Simulation summary

[r2SCAN] trigonal Ag1 S2 Sc1 in P3m1, #156: cell parameter a = 3.783 Å, cell parameter along the c axis = 6.743 Å, D_calc = 4.310 g/cm³, mean nearest-neighbour distance = 2.510 Å
[r2SCAN+D4] N2H8AtCl in F-43m: electron effective mass m* = 0.30 m0
[LDA] GeSbO2I in I4mm (remark: doubtful: it includes the strain energy of another functional's geometry): E_f = -1.25 eV/atom
[PET-OMat-S (machine-learned potential)] trigonal As2 K1 Rb1 Zn2 in P-3m1, #164: cell volume per atom = 28.5 Å3/atom
[AM05] orthorhombic As1 Ge2 P1 Ru4 Sr2 in Amm2, #38, +2% (100) biaxial strain: E(ε) − E(0) = 8.586 meV per atom, average in-plane stress (σ_xx + σ_yy)/2 (tensile > 0) = 3.662 GPa
[r2SCAN] AlIn2B2As5 in Cm (remark: doubtful): electron effective mass m* = 0.24 m0
[PBEsol] Cd5SeTe4 in R3m, -3% biaxial strain in the (0001) plane: minimum optical phonon frequency ω_min at the Γ point (imaginary modes negative) = 19.67 1/cm
[EAM (force field)] D022 TaAl3 in I4/mmm: minimum optical phonon frequency ω_min at the Γ point (imaginary modes negative) = 111.5 1/cm
[r2SCAN] hexagonal Co2 Ru3 W1 in P-6m2, #187: minimum optical phonon frequency ω_min at the Γ point (imaginary modes negative) = 63.09 1/cm
[HSE06] triclinic Ge3 S1 Se2 in P-1, #2: calculated bandgap energy = 0.32 eV
[LDA] cubic Nb1 O1 in Pm-3m, #221, uniaxial [111] strain of -0.5%: cell volume per atom = 12.3 Å3/atom; vs measured: unstrained Nb1 O1 (Pm-3m): volume 12.44 Å³/atom (diffraction)
[r2SCAN] orthorhombic Ag2 Si2 Yb1 in Fmmm, #69 (remark: doubtful): DOS within ~0.4 eV of E_F = 2.358 states/eV per atom, highest Γ-point phonon frequency of the simulation cell = 482.8 1/cm